Relaxed structures from a DFT study of interstitial Ti in Al2O3 (R-3c)

They can include metastable forms and reference structures, such as a clean host or a free molecule. Learned potentials proposed many of the starting structures, and made any amorphous part.

A periodic cell (Al32O48Ti, charge -1, net moment 1 μB), relaxed in HSE06 with forces of up to 0.54 eV/Å left:
81
Lattice="-4.7595 -8.2436 0 -9.5189 0 0 -4.7595 -2.7479 -8.6638" pbc="T T T"
Al -9.525 -8.268 -8.473
Al -7.099 -4.143 -8.449
Al -14.305 -8.278 -8.255
Al -11.872 -4.068 -8.347
O -8.759 -6.791 -7.673
O -6.375 -2.632 -7.651
O -13.346 -9.633 -7.584
O -8.603 -9.627 -7.608
O -11.151 -8.355 -7.588
O -13.546 -6.749 -7.611
O -10.945 -5.545 -7.649
O -6.222 -5.482 -7.56
O -13.538 -4.218 -7.571
O -8.775 -4.238 -7.647
O -11.144 -2.625 -7.571
O -15.939 -8.427 -7.512
Al -11.909 -6.866 -6.765
Al -7.121 -6.904 -6.783
Al -4.757 -2.754 -6.767
Al -9.483 -2.765 -6.655
Al -9.509 -5.539 -6.552
Al -11.865 -9.6 -6.311
Al -14.301 -5.486 -6.322
Al -16.632 -9.659 -6.246
O -10.363 -4.119 -5.604
O -7.969 -2.711 -5.576
O -7.847 -8.178 -5.466
O -10.431 -6.92 -5.463
O -7.815 -5.673 -5.53
O -12.647 -5.63 -5.462
O -14.994 -9.788 -5.404
O -10.242 -9.749 -5.445
O -12.628 -8.139 -5.448
O -15.167 -6.917 -5.443
O -5.502 -4.015 -5.424
O -12.843 -2.759 -5.439
Al -14.264 -8.331 -4.592
Al -9.475 -8.32 -4.608
Al -11.944 -4.113 -4.614
Al -7.196 -4.073 -4.642
Ti -9.43 -5.428 -4.263
Al -11.965 -6.906 -4.119
Al -7.045 -6.928 -4.133
Al -4.804 -2.778 -4.112
Al -9.372 -2.876 -3.748
O -8.693 -7.145 -3.361
O -6.185 -8.299 -3.276
O -10.958 -8.216 -3.276
O -13.584 -6.992 -3.276
O -11.302 -5.392 -3.298
O -6.443 -5.407 -3.268
O -3.896 -4.133 -3.27
O -11.224 -2.894 -3.267
O -4.036 -1.323 -3.288
O -6.44 -2.837 -3.235
O -8.718 -1.221 -3.241
Al -4.815 -5.512 -2.444
Al -2.388 -1.396 -2.445
Al -7.071 -1.319 -2.344
O -8.988 -3.518 -2.13
Al -9.469 -8.177 -1.977
Al -9.552 -5.254 -1.988
Al -14.261 -8.244 -1.938
Al -11.995 -4.139 -1.939
Al -7.189 -4.052 -1.916
O -7.833 -8.354 -1.131
O -12.611 -8.298 -1.089
O -10.225 -6.76 -1.055
O -5.512 -6.768 -1.115
O -12.876 -5.532 -1.118
O -5.498 -4.24 -1.133
O -3.122 -2.626 -1.126
O -10.421 -1.393 -1.11
O -5.588 -1.276 -1.121
O -8.036 -5.47 -0.966
O -7.603 -2.478 -0.914
O -10.569 -4.347 -0.786
Al -9.426 -2.808 -0.439
Al -4.781 -2.719 -0.391
Al -7.141 -6.892 -0.255
Al -11.897 -6.854 -0.241

A periodic cell (Al32O48Ti, charge -2, net moment 2 μB), relaxed in HSE06 with forces of up to 0.35 eV/Å left:
81
Lattice="-4.7595 -8.2436 0 -9.5189 0 0 -4.7595 -2.7479 -8.6638" pbc="T T T"
Al -9.525 -8.263 -8.475
Al -7.101 -4.142 -8.454
Al -14.306 -8.279 -8.273
Al -11.856 -4.071 -8.338
O -8.757 -6.79 -7.669
O -6.367 -2.629 -7.662
O -13.346 -9.629 -7.587
O -8.606 -9.628 -7.612
O -11.144 -8.354 -7.582
O -13.546 -6.749 -7.608
O -10.93 -5.553 -7.646
O -6.209 -5.483 -7.571
O -13.534 -4.219 -7.574
O -8.766 -4.235 -7.648
O -11.147 -2.614 -7.586
O -15.94 -8.428 -7.518
Al -11.902 -6.862 -6.759
Al -7.115 -6.91 -6.782
Al -4.759 -2.755 -6.765
Al -9.485 -2.762 -6.638
Al -9.492 -5.515 -6.535
Al -16.634 -9.662 -6.252
Al -11.862 -9.594 -6.317
Al -14.305 -5.491 -6.31
O -10.413 -4.104 -5.665
O -7.949 -2.713 -5.614
O -7.852 -8.189 -5.477
O -10.435 -6.921 -5.455
O -7.779 -5.691 -5.55
O -12.656 -5.634 -5.471
O -15 -9.774 -5.421
O -10.242 -9.747 -5.45
O -12.628 -8.143 -5.447
O -15.159 -6.927 -5.449
O -5.511 -4.015 -5.43
O -12.847 -2.764 -5.446
Al -14.268 -8.338 -4.589
Al -9.473 -8.321 -4.604
Al -11.927 -4.12 -4.617
Al -7.24 -4.076 -4.648
Ti -9.428 -5.395 -4.248
Al -11.956 -6.906 -4.113
Al -7.065 -6.903 -4.129
Al -4.812 -2.787 -4.115
Al -9.386 -2.912 -3.677
O -8.682 -7.197 -3.363
O -6.189 -8.297 -3.279
O -10.965 -8.224 -3.272
O -13.58 -7.004 -3.274
O -11.375 -5.39 -3.302
O -6.389 -5.426 -3.275
O -3.911 -4.124 -3.267
O -11.242 -2.879 -3.261
O -4.041 -1.343 -3.291
O -6.434 -2.829 -3.234
O -8.724 -1.226 -3.239
Al -4.797 -5.514 -2.442
Al -2.4 -1.389 -2.446
Al -7.071 -1.328 -2.335
O -9.006 -3.462 -2.052
Al -9.474 -8.167 -1.984
Al -9.521 -5.231 -2.012
Al -11.988 -4.145 -1.95
Al -7.206 -4.07 -1.959
Al -14.264 -8.246 -1.943
O -7.836 -8.352 -1.131
O -12.613 -8.296 -1.091
O -10.221 -6.761 -1.054
O -5.511 -6.771 -1.11
O -12.879 -5.533 -1.114
O -5.501 -4.245 -1.134
O -3.123 -2.629 -1.122
O -10.427 -1.38 -1.101
O -5.573 -1.27 -1.119
O -8.028 -5.463 -0.942
O -7.567 -2.474 -0.903
O -10.577 -4.364 -0.787
Al -9.424 -2.791 -0.4
Al -4.785 -2.727 -0.39
Al -7.14 -6.891 -0.254
Al -11.892 -6.853 -0.247

A periodic cell (Al32O48Ti, charge -3, net moment 1 μB), relaxed in HSE06 with forces of up to 0.35 eV/Å left:
81
Lattice="-4.7595 -8.2436 0 -9.5189 0 0 -4.7595 -2.7479 -8.6638" pbc="T T T"
Al -9.529 -8.224 -8.41
Al -7.123 -4.134 -8.409
Al -14.319 -8.28 -8.252
Al -11.83 -4.032 -8.31
O -11.038 -5.861 -7.876
O -15.932 -10.49 -7.768
O -8.796 -4.201 -7.727
O -8.655 -9.572 -7.571
O -13.577 -6.778 -7.563
O -8.791 -6.731 -7.598
O -13.552 -4.227 -7.581
O -6.398 -2.659 -7.567
O -13.34 -9.643 -7.518
O -11.164 -8.424 -7.547
O -15.979 -8.182 -7.544
O -6.22 -5.466 -7.528
Al -11.936 -6.953 -6.713
Al -7.213 -6.79 -6.669
O -11.052 -4.005 -6.705
Al -4.746 -2.741 -6.721
Al -9.798 -5.326 -6.622
Al -9.559 -2.819 -6.617
Al -16.663 -9.542 -6.337
Al -11.868 -9.632 -6.224
Al -14.319 -5.53 -6.237
O -12.716 -5.721 -5.454
O -10.215 -9.77 -5.39
O -15.049 -9.708 -5.43
O -12.666 -8.193 -5.402
O -7.885 -8.12 -5.386
O -15.162 -6.919 -5.369
O -5.439 -4.022 -5.387
O -12.819 -2.697 -5.439
O -7.917 -2.694 -5.381
O -10.538 -7.081 -5.348
O -7.666 -5.625 -5.289
Al -11.68 -4.176 -5.091
Al -14.268 -8.302 -4.552
Al -9.515 -8.316 -4.542
Al -7.099 -4.063 -4.539
Ti -9.612 -5.334 -4.404
Al -11.899 -6.857 -4.052
Al -7.063 -6.863 -4.055
Al -4.656 -2.803 -4.08
Al -9.627 -2.834 -4.024
O -10.964 -8.291 -3.188
O -6.203 -8.238 -3.207
O -13.545 -7.007 -3.223
O -8.753 -6.993 -3.206
O -6.355 -5.399 -3.186
O -3.814 -4.146 -3.218
O -6.322 -2.855 -3.205
O -8.801 -1.277 -3.234
O -4.014 -1.27 -3.215
O -8.464 -4.084 -3.101
O -11.115 -2.724 -3.017
O -11.155 -5.647 -2.898
Al -4.714 -5.5 -2.403
Al -7.153 -1.401 -2.378
Al -2.379 -1.33 -2.342
Al -9.47 -5.491 -2.107
Al -11.855 -4.11 -2.067
Al -14.27 -8.249 -1.905
Al -9.526 -8.246 -1.9
Al -7.085 -4.12 -1.881
O -12.624 -8.331 -1.096
O -7.852 -8.337 -1.082
O -5.484 -6.775 -1.055
O -12.843 -5.458 -1.064
O -5.435 -4.285 -1.133
O -7.873 -2.613 -1.098
O -3.09 -2.639 -1.078
O -5.685 -1.368 -1.052
O -10.137 -6.76 -0.983
O -7.997 -5.487 -0.991
O -10.23 -4.221 -1.013
O -10.42 -1.329 -0.993
Al -4.736 -2.794 -0.369
Al -11.914 -6.788 -0.342
Al -7.125 -6.891 -0.181
Al -9.482 -2.735 -0.219

A periodic cell (Al32O48Ti, charge -4), relaxed in HSE06 with forces of up to 0.20 eV/Å left:
81
Lattice="-4.7595 -8.2436 0 -9.5189 0 0 -4.7595 -2.7479 -8.6638" pbc="T T T"
Al -9.491 -8.231 -8.362
Al -7.101 -4.133 -8.386
Al -11.803 -3.891 -8.313
Al -14.364 -8.302 -8.189
O -16.308 -10.364 -8.081
O -11.058 -5.728 -7.807
O -13.567 -6.778 -7.557
O -13.512 -4.207 -7.594
O -8.725 -4.187 -7.63
O -6.379 -2.642 -7.573
O -13.332 -9.646 -7.499
O -11.188 -8.379 -7.542
O -15.951 -8.108 -7.471
O -8.823 -6.682 -7.548
O -6.197 -5.443 -7.495
O -8.844 -9.484 -7.348
Al -11.925 -6.917 -6.726
O -10.918 -3.714 -6.744
Al -4.746 -2.743 -6.689
Al -7.224 -6.77 -6.645
Al -9.794 -5.25 -6.587
Al -16.701 -9.516 -6.513
Al -9.37 -2.809 -6.38
Al -11.819 -9.609 -6.228
Al -14.316 -5.548 -6.226
O -15.086 -9.685 -5.563
O -12.702 -5.714 -5.477
O -12.685 -8.207 -5.393
O -7.876 -8.1 -5.37
O -5.407 -4.041 -5.383
O -12.808 -2.729 -5.431
O -7.814 -2.726 -5.425
O -10.24 -9.8 -5.313
O -10.539 -7.089 -5.325
O -15.17 -6.898 -5.34
O -7.717 -5.599 -5.273
Al -11.626 -4.164 -5.145
Al -14.337 -8.379 -4.589
Al -9.494 -8.338 -4.552
Al -7.026 -4.07 -4.526
Ti -9.653 -5.394 -4.313
Al -11.98 -6.966 -4.092
Al -7.064 -6.867 -4.056
Al -4.607 -2.808 -4.064
Al -9.692 -3.019 -3.761
O -13.626 -7.066 -3.262
O -8.856 -1.381 -3.296
O -10.961 -8.363 -3.206
O -6.241 -8.255 -3.204
O -8.746 -7.007 -3.223
O -6.3 -5.428 -3.182
O -3.821 -4.173 -3.189
O -8.284 -4.117 -3.172
O -6.25 -2.87 -3.179
O -4.017 -1.262 -3.196
O -11.24 -2.616 -3.069
O -11.416 -5.99 -2.712
Al -4.698 -5.526 -2.363
Al -7.181 -1.46 -2.425
Al -2.431 -1.299 -2.286
Al -11.759 -4.153 -2.242
Al -9.426 -5.383 -2.075
Al -14.336 -8.273 -1.958
Al -9.494 -8.254 -1.925
Al -7.018 -4.133 -1.878
O -12.679 -8.409 -1.3
O -7.847 -8.323 -1.059
O -5.49 -6.795 -1.051
O -5.432 -4.27 -1.07
O -7.875 -2.658 -1.135
Al -11.81 -6.842 -0.972
O -9.993 -6.752 -0.986
O -12.901 -5.465 -0.99
O -7.947 -5.455 -0.995
O -10.254 -4.205 -0.965
O -3.09 -2.613 -1.047
O -10.416 -1.347 -0.992
O -5.667 -1.34 -1.02
Al -4.719 -2.775 -0.332
Al -7.122 -6.869 -0.173
Al -9.45 -2.73 -0.196

A periodic cell (Al32O48Ti, charge -1, net moment 1 μB), relaxed in HSE06 with forces of up to 0.18 eV/Å left:
81
Lattice="-4.7595 -8.2436 0 -9.5189 0 0 -4.7595 -2.7479 -8.6638" pbc="T T T"
Al -9.53 -8.27 -8.476
Al -7.093 -4.143 -8.454
Al -11.878 -4.078 -8.361
Al -14.306 -8.272 -8.23
O -8.754 -6.793 -7.693
O -10.945 -5.553 -7.674
O -8.773 -4.228 -7.674
O -6.365 -2.628 -7.661
O -13.346 -9.629 -7.589
O -8.604 -9.621 -7.598
O -11.153 -8.346 -7.594
O -13.535 -6.747 -7.601
O -6.207 -5.482 -7.572
O -13.528 -4.219 -7.56
O -11.152 -2.623 -7.576
O -15.943 -8.427 -7.493
Al -11.894 -6.857 -6.756
Al -7.117 -6.894 -6.781
Al -4.755 -2.752 -6.764
Al -9.484 -2.763 -6.663
Al -9.491 -5.524 -6.589
Al -11.854 -9.583 -6.317
Al -14.292 -5.478 -6.312
Al -16.636 -9.651 -6.229
O -7.829 -5.666 -5.577
O -10.368 -4.129 -5.649
O -7.957 -2.693 -5.612
O -10.401 -6.886 -5.466
O -14.991 -9.784 -5.399
O -10.236 -9.735 -5.444
O -7.852 -8.163 -5.433
O -12.613 -8.126 -5.442
O -15.168 -6.904 -5.439
O -12.627 -5.623 -5.433
O -5.505 -4.007 -5.425
O -12.84 -2.753 -5.428
Al -7.224 -4.057 -4.672
Al -14.263 -8.317 -4.59
Al -9.485 -8.301 -4.59
Al -11.913 -4.099 -4.613
Ti -9.416 -5.382 -4.254
Al -11.949 -6.892 -4.099
Al -7.068 -6.903 -4.117
Al -4.801 -2.777 -4.111
Al -9.369 -2.871 -3.756
O -6.185 -8.287 -3.274
O -10.958 -8.216 -3.278
O -8.707 -7.102 -3.289
O -13.573 -6.992 -3.271
O -6.424 -5.407 -3.268
O -3.88 -4.138 -3.272
O -11.222 -2.888 -3.27
O -4.037 -1.309 -3.282
O -11.257 -5.4 -3.213
O -6.433 -2.831 -3.239
O -8.723 -1.226 -3.237
Al -4.807 -5.513 -2.444
Al -2.383 -1.392 -2.45
Al -7.079 -1.327 -2.354
O -9.012 -3.603 -2.154
Al -9.47 -8.203 -1.964
Al -9.612 -5.333 -1.983
Al -7.203 -4.08 -1.953
Al -14.261 -8.246 -1.935
Al -11.998 -4.138 -1.929
O -7.83 -8.366 -1.127
O -12.616 -8.304 -1.086
O -5.513 -6.773 -1.113
O -12.878 -5.538 -1.111
O -5.507 -4.248 -1.144
O -3.122 -2.628 -1.134
O -10.417 -1.408 -1.12
O -5.606 -1.291 -1.122
O -10.239 -6.784 -1.043
O -8.063 -5.498 -0.993
O -7.641 -2.491 -0.939
O -10.572 -4.37 -0.768
Al -9.436 -2.833 -0.443
Al -4.785 -2.733 -0.408
Al -7.145 -6.896 -0.259
Al -11.909 -6.865 -0.224

A periodic cell (Al32O48Ti, charge -1, net moment 1 μB), relaxed in DD-RSH-CAM with forces of up to 0.28 eV/Å left:
81
Lattice="-4.7595 -8.2436 0 -9.5189 0 0 -4.7595 -2.7479 -8.6638" pbc="T T T"
Al -9.524 -8.266 -8.473
Al -7.096 -4.145 -8.447
Al -11.876 -4.065 -8.337
Al -14.308 -8.281 -8.239
O -8.765 -6.791 -7.671
O -10.946 -5.543 -7.651
O -8.775 -4.243 -7.652
O -6.37 -2.628 -7.662
O -13.343 -9.63 -7.584
O -8.6 -9.627 -7.615
O -11.15 -8.355 -7.584
O -13.55 -6.747 -7.613
O -6.228 -5.485 -7.553
O -13.541 -4.215 -7.565
O -11.146 -2.624 -7.571
O -15.946 -8.422 -7.519
Al -11.91 -6.865 -6.762
Al -7.131 -6.902 -6.775
Al -4.755 -2.749 -6.769
Al -9.516 -5.536 -6.564
Al -9.479 -2.765 -6.644
Al -16.629 -9.66 -6.253
Al -11.86 -9.599 -6.317
Al -14.306 -5.486 -6.328
O -10.354 -4.139 -5.606
O -7.952 -2.717 -5.607
O -7.844 -8.185 -5.476
O -10.43 -6.91 -5.459
O -7.838 -5.676 -5.525
O -12.655 -5.637 -5.473
O -14.994 -9.779 -5.422
O -10.237 -9.749 -5.449
O -12.628 -8.14 -5.445
O -15.177 -6.918 -5.441
O -5.5 -4.01 -5.426
O -12.839 -2.762 -5.441
Al -7.195 -4.062 -4.661
Al -14.267 -8.339 -4.594
Al -9.468 -8.326 -4.613
Al -11.947 -4.12 -4.623
Ti -9.445 -5.444 -4.242
Al -11.974 -6.909 -4.12
Al -7.042 -6.938 -4.134
Al -4.806 -2.78 -4.111
Al -9.374 -2.882 -3.682
O -8.686 -7.17 -3.383
O -6.181 -8.306 -3.277
O -10.958 -8.214 -3.276
O -13.59 -6.998 -3.276
O -11.334 -5.388 -3.324
O -6.454 -5.408 -3.269
O -3.905 -4.131 -3.27
O -11.218 -2.902 -3.256
O -4.035 -1.331 -3.296
O -6.444 -2.836 -3.229
O -8.721 -1.225 -3.229
Al -4.823 -5.511 -2.449
Al -2.393 -1.4 -2.447
Al -7.061 -1.309 -2.338
O -8.963 -3.524 -2.095
Al -9.466 -8.172 -1.983
Al -9.538 -5.245 -1.97
Al -14.26 -8.24 -1.938
Al -12.003 -4.146 -1.944
Al -7.171 -4.036 -1.893
O -7.831 -8.354 -1.135
O -12.608 -8.291 -1.091
O -10.219 -6.751 -1.054
O -5.513 -6.761 -1.118
O -12.88 -5.528 -1.117
O -5.493 -4.234 -1.131
O -3.12 -2.627 -1.13
O -10.421 -1.397 -1.112
O -5.579 -1.272 -1.131
O -8.033 -5.467 -0.958
O -7.596 -2.456 -0.907
O -10.563 -4.348 -0.799
Al -9.42 -2.805 -0.443
Al -4.774 -2.71 -0.393
Al -7.141 -6.891 -0.255
Al -11.898 -6.852 -0.244

A periodic cell (Al32O48Ti, charge -2, net moment 2 μB), relaxed in DD-RSH-CAM with forces of up to 0.13 eV/Å left:
81
Lattice="-4.7595 -8.2436 0 -9.5189 0 0 -4.7595 -2.7479 -8.6638" pbc="T T T"
Al -9.522 -8.262 -8.476
Al -7.099 -4.144 -8.453
Al -14.309 -8.283 -8.251
Al -11.858 -4.064 -8.323
O -8.759 -6.794 -7.671
O -10.933 -5.554 -7.653
O -8.768 -4.242 -7.659
O -6.361 -2.626 -7.676
O -13.339 -9.628 -7.584
O -8.602 -9.629 -7.618
O -11.141 -8.356 -7.574
O -13.555 -6.746 -7.608
O -6.218 -5.483 -7.561
O -13.542 -4.218 -7.571
O -11.149 -2.612 -7.583
O -15.947 -8.423 -7.524
Al -11.906 -6.861 -6.762
Al -7.129 -6.908 -6.774
Al -4.758 -2.751 -6.768
Al -9.501 -5.521 -6.552
Al -9.48 -2.764 -6.626
Al -16.632 -9.661 -6.261
Al -11.858 -9.594 -6.322
Al -14.315 -5.493 -6.314
O -10.394 -4.13 -5.67
O -7.931 -2.726 -5.648
O -10.238 -9.749 -5.453
O -7.85 -8.192 -5.492
O -10.433 -6.913 -5.463
O -7.819 -5.687 -5.547
O -12.668 -5.641 -5.494
O -12.843 -2.771 -5.451
O -15.001 -9.765 -5.444
O -12.629 -8.144 -5.445
O -15.177 -6.925 -5.445
O -5.511 -4.012 -5.429
Al -7.244 -4.058 -4.663
Al -14.277 -8.346 -4.591
Al -9.465 -8.325 -4.614
Al -11.933 -4.133 -4.636
Ti -9.453 -5.413 -4.23
Al -11.969 -6.912 -4.12
Al -7.063 -6.908 -4.124
Al -4.816 -2.79 -4.111
Al -9.391 -2.92 -3.597
O -8.678 -7.218 -3.387
O -6.188 -8.306 -3.281
O -10.965 -8.217 -3.272
O -13.59 -7.013 -3.278
O -11.421 -5.387 -3.347
O -6.401 -5.427 -3.267
O -3.924 -4.12 -3.265
O -4.039 -1.352 -3.303
O -11.234 -2.888 -3.249
O -6.442 -2.826 -3.228
O -8.729 -1.232 -3.224
Al -4.802 -5.514 -2.45
Al -2.408 -1.394 -2.449
Al -7.058 -1.314 -2.326
Al -9.471 -8.155 -1.99
Al -9.49 -5.22 -1.97
Al -11.989 -4.156 -1.962
O -8.965 -3.469 -2.01
Al -14.263 -8.244 -1.943
Al -7.177 -4.052 -1.928
O -12.608 -8.286 -1.093
O -7.832 -8.35 -1.138
O -5.508 -6.764 -1.114
O -12.881 -5.531 -1.117
O -5.493 -4.239 -1.131
O -3.118 -2.63 -1.129
O -10.426 -1.387 -1.102
O -5.56 -1.262 -1.132
O -10.212 -6.756 -1.039
O -8.013 -5.456 -0.92
O -7.553 -2.443 -0.895
O -10.572 -4.361 -0.794
Al -9.417 -2.783 -0.393
Al -4.776 -2.713 -0.395
Al -7.135 -6.893 -0.252
Al -11.89 -6.85 -0.249

A periodic cell (Al32O48Ti, charge -3, net moment 1 μB), relaxed in DD-RSH-CAM with forces of up to 0.14 eV/Å left:
81
Lattice="-4.7595 -8.2436 0 -9.5189 0 0 -4.7595 -2.7479 -8.6638" pbc="T T T"
Al -9.534 -8.222 -8.409
Al -7.117 -4.133 -8.411
Al -11.833 -4.02 -8.321
Al -14.328 -8.275 -8.243
O -11.039 -5.865 -7.874
O -15.958 -10.465 -7.769
O -8.793 -4.196 -7.747
O -8.666 -9.56 -7.567
O -13.578 -6.779 -7.561
O -8.787 -6.729 -7.614
O -13.544 -4.229 -7.587
O -6.396 -2.654 -7.568
O -13.342 -9.64 -7.517
O -11.167 -8.425 -7.538
O -15.981 -8.165 -7.532
O -6.22 -5.461 -7.518
Al -11.933 -6.955 -6.702
Al -7.222 -6.782 -6.663
Al -9.8 -5.306 -6.672
O -11.03 -3.981 -6.739
Al -4.742 -2.742 -6.723
Al -9.548 -2.803 -6.618
Al -16.667 -9.524 -6.345
Al -11.865 -9.63 -6.218
Al -14.32 -5.537 -6.237
O -12.712 -5.719 -5.47
O -12.814 -2.707 -5.455
O -10.208 -9.78 -5.387
O -15.054 -9.706 -5.433
O -12.674 -8.199 -5.403
O -7.89 -8.115 -5.384
O -15.156 -6.917 -5.359
O -5.429 -4.024 -5.384
O -7.9 -2.698 -5.386
O -10.559 -7.109 -5.302
O -7.645 -5.627 -5.269
Al -11.677 -4.187 -5.151
Al -14.268 -8.302 -4.557
Al -9.515 -8.329 -4.535
Al -7.091 -4.062 -4.546
Ti -9.606 -5.34 -4.431
Al -4.654 -2.813 -4.081
Al -11.892 -6.864 -4.036
Al -7.055 -6.859 -4.048
Al -9.65 -2.828 -4.013
O -10.963 -8.299 -3.164
O -6.199 -8.237 -3.203
O -13.537 -7.005 -3.218
O -8.759 -6.979 -3.2
O -6.351 -5.401 -3.174
O -3.825 -4.141 -3.193
O -6.334 -2.869 -3.206
O -8.805 -1.278 -3.236
O -4.013 -1.269 -3.217
O -8.488 -4.12 -3.095
O -11.107 -2.72 -2.996
O -11.119 -5.626 -2.908
Al -4.718 -5.498 -2.395
Al -7.156 -1.411 -2.376
Al -2.378 -1.329 -2.335
Al -9.466 -5.5 -2.093
Al -11.852 -4.105 -2.077
Al -14.274 -8.249 -1.903
Al -9.529 -8.249 -1.894
Al -7.093 -4.132 -1.887
O -12.63 -8.337 -1.097
O -7.851 -8.336 -1.086
O -5.481 -6.775 -1.051
O -12.842 -5.463 -1.074
O -5.442 -4.29 -1.128
O -7.877 -2.619 -1.107
O -3.089 -2.633 -1.08
O -5.69 -1.375 -1.052
O -10.144 -6.76 -0.979
O -7.994 -5.495 -0.987
O -10.226 -4.226 -1.004
O -10.42 -1.328 -0.987
Al -4.734 -2.801 -0.386
Al -11.924 -6.788 -0.35
Al -7.124 -6.89 -0.177
Al -9.48 -2.739 -0.219

A periodic cell (Al32O48Ti, charge -1, net moment 3 μB), relaxed in DD-RSH-CAM with forces of up to 0.13 eV/Å left:
81
Lattice="-4.7595 -8.2436 0 -9.5189 0 0 -4.7595 -2.7479 -8.6638" pbc="T T T"
Al -9.527 -8.267 -8.475
Al -7.092 -4.143 -8.451
Al -11.883 -4.076 -8.351
Al -14.308 -8.272 -8.218
O -8.762 -6.791 -7.687
O -10.947 -5.549 -7.67
O -8.775 -4.237 -7.677
O -6.359 -2.624 -7.675
O -13.344 -9.624 -7.592
O -8.602 -9.621 -7.605
O -11.153 -8.346 -7.59
O -13.539 -6.744 -7.603
O -6.214 -5.482 -7.562
O -11.154 -2.621 -7.58
O -15.947 -8.422 -7.502
O -13.53 -4.215 -7.55
Al -11.896 -6.856 -6.752
Al -7.127 -6.892 -6.774
Al -4.753 -2.747 -6.766
Al -9.48 -2.761 -6.652
Al -9.5 -5.521 -6.591
Al -11.85 -9.582 -6.326
Al -14.298 -5.476 -6.319
Al -16.631 -9.65 -6.24
O -7.938 -2.705 -5.652
O -7.845 -5.667 -5.572
O -10.361 -4.14 -5.649
O -10.403 -6.881 -5.459
O -14.989 -9.772 -5.422
O -10.232 -9.737 -5.449
O -7.847 -8.17 -5.447
O -12.614 -8.127 -5.441
O -15.175 -6.903 -5.436
O -12.633 -5.63 -5.439
O -5.504 -4.003 -5.425
O -12.834 -2.755 -5.43
Al -7.227 -4.04 -4.691
Al -14.266 -8.324 -4.593
Al -9.475 -8.307 -4.597
Al -11.916 -4.105 -4.622
Ti -9.42 -5.392 -4.239
Al -11.955 -6.897 -4.099
Al -7.061 -6.913 -4.116
Al -4.802 -2.781 -4.112
Al -9.375 -2.875 -3.681
O -6.18 -8.297 -3.275
O -10.957 -8.217 -3.279
O -8.697 -7.14 -3.323
O -13.577 -6.998 -3.271
O -6.433 -5.411 -3.262
O -3.887 -4.138 -3.271
O -11.217 -2.895 -3.26
O -4.035 -1.321 -3.289
O -11.28 -5.392 -3.228
O -6.435 -2.831 -3.233
O -8.724 -1.228 -3.225
Al -4.815 -5.515 -2.446
Al -2.389 -1.396 -2.448
Al -7.067 -1.321 -2.346
O -8.988 -3.607 -2.12
Al -9.467 -8.199 -1.974
Al -9.611 -5.315 -1.956
Al -14.26 -8.243 -1.935
Al -12.013 -4.144 -1.932
Al -7.186 -4.073 -1.936
O -7.829 -8.368 -1.131
O -12.613 -8.3 -1.088
O -10.238 -6.776 -1.053
O -5.513 -6.766 -1.115
O -12.884 -5.534 -1.109
O -5.504 -4.242 -1.141
O -3.123 -2.629 -1.137
O -10.416 -1.413 -1.12
O -5.598 -1.288 -1.133
O -8.06 -5.499 -0.989
O -7.635 -2.472 -0.932
O -10.573 -4.363 -0.775
Al -9.43 -2.832 -0.45
Al -4.781 -2.723 -0.407
Al -7.146 -6.897 -0.262
Al -11.91 -6.864 -0.228

A periodic cell (Al32O48Ti, charge -4), relaxed in HSE06 with forces of up to 0.14 eV/Å left:
81
Lattice="-4.7595 -8.2436 0 -9.5189 0 0 -4.7595 -2.7479 -8.6638" pbc="T T T"
Al -9.49 -8.246 -8.352
Al -7.112 -4.132 -8.375
Al -11.815 -3.874 -8.341
Al -14.39 -8.257 -8.206
O -16.305 -10.35 -8.078
O -11.045 -5.73 -7.798
O -13.51 -4.2 -7.589
O -8.706 -4.15 -7.558
O -13.352 -9.622 -7.503
O -11.186 -8.385 -7.52
O -13.561 -6.77 -7.538
O -8.824 -6.668 -7.535
O -6.202 -5.439 -7.479
O -6.402 -2.64 -7.539
O -15.95 -8.107 -7.433
O -8.858 -9.485 -7.311
O -10.908 -3.713 -6.779
Al -11.919 -6.913 -6.736
Al -4.757 -2.749 -6.681
Al -7.227 -6.762 -6.635
Al -9.762 -5.253 -6.582
Al -16.716 -9.511 -6.507
Al -9.384 -2.762 -6.483
Al -11.828 -9.616 -6.213
Al -14.32 -5.553 -6.232
O -15.084 -9.71 -5.531
O -12.702 -5.72 -5.49
O -12.706 -8.218 -5.391
O -7.884 -8.097 -5.354
O -5.417 -4.045 -5.38
O -12.809 -2.739 -5.435
O -7.882 -2.72 -5.386
O -10.256 -9.816 -5.293
O -10.55 -7.097 -5.307
O -15.196 -6.883 -5.333
O -7.769 -5.586 -5.264
Al -11.64 -4.184 -5.238
Al -14.368 -8.359 -4.568
Al -9.495 -8.353 -4.541
Al -7.03 -4.077 -4.516
Ti -9.712 -5.399 -4.28
Al -12.011 -7.055 -4.102
Al -4.602 -2.814 -4.054
Al -7.074 -6.868 -4.036
Al -9.63 -2.93 -3.881
O -13.664 -7.08 -3.271
O -8.834 -1.36 -3.299
O -10.954 -8.397 -3.212
O -6.256 -8.265 -3.195
O -8.748 -6.992 -3.214
O -6.299 -5.416 -3.184
O -3.8 -4.163 -3.179
O -8.318 -4.118 -3.165
O -6.26 -2.88 -3.177
O -4.008 -1.268 -3.192
O -11.155 -2.588 -3.064
O -11.503 -6.097 -2.73
Al -11.544 -4.28 -2.689
Al -7.18 -1.461 -2.415
Al -4.669 -5.515 -2.339
Al -2.431 -1.335 -2.25
Al -9.337 -5.368 -2.048
Al -14.348 -8.264 -1.942
Al -9.482 -8.25 -1.913
Al -7 -4.123 -1.88
O -12.675 -8.413 -1.294
O -7.848 -8.288 -1.052
O -5.427 -4.267 -1.069
O -7.864 -2.653 -1.132
Al -11.81 -6.829 -0.977
O -5.512 -6.808 -1.039
O -9.992 -6.735 -1.002
O -12.948 -5.531 -0.951
O -7.895 -5.446 -0.988
O -3.118 -2.503 -0.992
O -10.409 -1.335 -0.971
O -5.664 -1.332 -1.008
O -10.183 -4.231 -0.927
Al -4.719 -2.786 -0.345
Al -7.121 -6.866 -0.164
Al -9.454 -2.731 -0.205
